Q: What does r²SCAN+rVV10 give for Zr$_{3}$GeO$_{8}$ in No. 121?
A: The calculated density is 6.00 g/cm3, the energy above the lowest-energy combination of other phases is 0 meV atom⁻¹ and the cohesive energy is 7.04 eV atom⁻¹.

Task: estimate the r2SCAN meta-GGA result for La$_{11}$Ni$_{4}$In$_{9}$ in No. 65.
Answer: mean atomic volume 27.2 Å3/atom

Q: What does r2SCAN meta-GGA give for La$_{3}$Pd$_{4}$Ga$_{4}$ in No. 71?
A: The bulk elastic modulus is 88 GPa.

Task: estimate the r2SCAN meta-GGA result for Mn2Pd3 in C2/m.
Answer: mean atomic volume 14.9 Å3/atom

Q: What does r2SCAN meta-GGA give for W$_{2}$Be in No. 140?
A: The γ (most stable face and termination) is 3.44 J/m² and the Φ (lowest-energy face, lowest-energy termination) is 4.96 eV.

Task: estimate the r2SCAN meta-GGA result for Ta$_{8}$Fe in No. 139 (remark: the magnetic order is undecided).
Answer: maximum atomic magnetic moment μ$_{max}$ 1.81 Bohr magnetons, spontaneous magnetization 0.00 T, abs((N_↑ − N_↓)/(N_↑ + N_↓)) at E$_{F}$ 0.00 % and lowest energy among non-FM spin configurations, referenced to FM -2 meV per magnetic atom

Q: What does r2SCAN meta-GGA give for interstitial He in PtGeTe in P213 (remark: in a cell of 12 atoms)?
A: The E$_{bind}$ (single He interstitial) is -1.86 eV and the volume occupied by a single inserted He atom is 6.2 Å^3.

Task: estimate the r2SCAN meta-GGA result for Co2B in I4/mcm.
Answer: maximum atomic magnetic moment μ$_{max}$ 1.43 Bohr magnetons, abs((N_↑ − N_↓)/(N_↑ + N_↓)) at E$_{F}$ 45 % and lowest energy among non-FM spin configurations, referenced to FM 46 meV per magnetic atom
As measured, it has an ordered moment of 0.81 μB (single crystal, for Co, magnetometry).